Calculated properties

- NbNi2Si2 (I4/mmm), (103) surface, no spin: DFT-r2SCAN E_vac − EF 4.51 eV
- Hf2ReZn(331) slab (Fm-3m): DFT-PBEsol E_vac − EF 4.03 eV
- Sc2Hf3Ir3Cu2Sn2Sb3(010) slab (Imm2): DFT-r2SCAN E_vac − EF 4.16 eV
- C49 TiSi2 (Cmcm), (101) surface: DFT-PBEsol E_vac − EF 4.23 eV; vs observed: TiSi2 (Fddd): work function = 4.53 eV (photoemission in ultrahigh vacuum)